Simulation summary

[r2SCAN] CdI2-type TiCl2 in P-3m1: V/N = 23.1 Å^3/atom
[MACE-MPA-0 (a learned potential that was trained on PBE), at its own relaxed structure and not DFT's] L12 NbRh3: ΔEf = -0.52 eV/atom
[r²SCAN+rVV10, corrected for spin-orbit coupling] Heusler Ni2MnSn in Fm-3m: ΔEf = -0.26 eV/atom [lab value: formation enthalpy -119 kJ/mol (give or take 0.03, by high-temperature direct reaction calorimetry)]
[LAK] LaRhO3 in Pnma, no. 62: V/N = 13.1 Å^3/atom [lab value: volume 12.43 Å³/atom (294 K, diffraction)]
[BEEF-vdW] claudetite (As2O3) in P21/c, no. 14: lattice constant a = 4.719 Å, lattice parameter b = 14.026 Å, cell length c = 7.221 Å, unit cell parameter beta = 127.80 ° [lab value: a = 4.546, b = 13.001 Å (X-ray diffraction, on the paper's own axes)]
[HSE06] fluorite-type CoSi2 in Fm-3m, no. 225: V/N = 12.4 Å^3/atom [lab value: volume 12.87 Å³/atom (diffraction)]
[MS2] kamiokite (Fe2Mo3O8): ΔEf = -1.73 eV/atom
[r²SCAN0] La2Hf2O7 pyrochlore: V/N = 14.1 Å^3/atom
[HISS] BeAl2O4 in Pnma, no. 62, based on the r2SCAN crystal structure: calculated Eg^dir = 9.63 eV [lab value: band gap 9.0 eV (approximate value)]
[LAK] Ni3Ti-type HfPd3: ΔEf = -0.73 eV/atom [lab value: formation enthalpy -354 kJ/mol, or -0.917 eV per atom]
[BLYP] chalcopyrite CuGaS2 in I-42d, no. 122 (remark: without LO-TO splitting): highest-frequency Γ mode without LO–TO splitting = 315 1/cm [lab value: highest zone-centre phonon 372 cm⁻¹ (chalcopyrite, Raman spectroscopy)]
[vdW-DF2] C15 TaV2: bulk modulus B = 181 GPa [lab value: bulk modulus 194 GPa (resonant ultrasound spectroscopy)]
[r²SCANh] Ba2HgS5 in Pnma, no. 62, lattice parameters and atomic positions from r2SCAN+rVV10: calculated Eg^dir = 2.57 eV
[r²SCAN+D3] ZnSeO3 in Pbca, no. 61: V/N = 13.2 Å^3/atom [lab value: volume 13.40 Å³/atom (diffraction)]
[PBEsol] NaSc(SeO3)2 in Pnma, no. 62: V/N = 14.2 Å^3/atom [lab value: volume 14.24 Å³/atom (298 K, diffraction)]
[PBEsol] Cu2SnS3 in Cc, no. 9: lattice constant a = 6.592 Å, lattice parameter b = 11.413 Å, cell length c = 6.615 Å, unit cell parameter beta = 109.68 ° [lab value: a = 6.65, b = 11.53, c = 6.66 Å (powder, on the paper's own axes)]